formula, symmetry, case, theory, remark, result, measured
PbGe3, R-3m, on the lattice of SnGe3, PBEsol, -, lowest zone-centre optic mode frequency (negative when imaginary) 20.12 cm-1, -
TiTa2V3N6, "P3m1, no. 156", on the lattice of TiTa2Nb3N6, r²SCAN, -, mean distance to the closest neighbouring atom 2.199 Å; mean V-site bond distance (CN = 6) 2.179 Å, -
YCuIn3, "I4mm, no. 107", -, r²SCAN, -, volumetric mass density 7.298 g/cm³; mean distance to the closest neighbouring atom 2.701 Å; lattice constant a 4.365 Å; lattice parameter c 11.87 Å; mean Y-site bond distance (CN = 16) 3.505 Å, -
CsRb4I2Cl3, "Immm, no. 71", -, PET-OMAD-S (machine-learned potential), -, formation enthalpy -1.81 eV atom⁻¹, -
Fe5Ru, "C2/m, no. 12", -, optB86b-vdW, doubtful: it includes the strain energy of another functional's geometry, formation enthalpy 0.07 eV atom⁻¹, -
Pb3SnO6, R-3, -1% uniaxial strain along [11-20], PBEsol, without LO-TO splitting, top zone-centre optical mode 641 cm-1, -
ZrRuRhZn, Pmmm, -, PBEsol, -, electron-phonon resistivity at 300 K 18.0 μΩ cm, -
AlB2-type chromium diboride, -, +2.25% biaxial strain in the (11-20) plane, LDA, -, electronic density of states near the Fermi level (within about 0.2 eV) 0.816 states/eV per atom; avg. Fermi velocity vF 2.743 10⁵ m/s; near-EF spin polarization 42.52 %; maximum site-projected spin moment 1.046 Bohr magnetons, "unstrained CrB2 (hexagonal C32 (AlB2-type), P6/mmm): ordered moment = 0.5 μB (single crystal, for Cr, neutron scattering)"
InAl3N4, P3m1, at 4 GPa, HSE06, -, computed energy band gap 2.65 eV, -
FeNiO3, "R-3, no. 148", -, r²SCAN, -, lowest zone-centre optic mode frequency (negative when imaginary) -539.1 cm-1, -
manganese trifluoride, "R-3c, no. 167", on the lattice of CoF3, r²SCAN, -, magnetization M 1.00 Bohr magnetons per atom, -
BaScMg2In2, "P-3m1, no. 164", -, PET-OMat-S (machine-learned potential), -, average volume per atom 29.4 Å3/atom, -
Sc3Sb2Se, "Immm, no. 71", -, HSE06, -, electronic density of states near the Fermi level (within about 0.2 eV) 0.288 states/eV per atom; G_VRH 46.99 GPa; Hill-averaged Young's modulus 117.0 GPa; Poisson's ratio from the Hill-averaged bulk and shear moduli 0.245; longitudinal sound speed in the polycrystalline material 5.084 km s⁻¹; vt (polycrystal) 2.956 km s⁻¹, -
MnCo2Ge, "Fm-3m, no. 225", "-4.5% biaxial strain in the (001) plane, other dimensions held", HSE06, without LO-TO splitting, top zone-centre optical mode 325 cm-1, -
MoN2, P-6m2, -, HSE06, -, computed energy band gap 1.30 eV, -
beryllium selenide, "P4/nmm, no. 129", +1% uniaxial strain along [100], HSE06+D3, -, lowest zone-centre optic mode frequency (negative when imaginary) 135.7 cm-1, -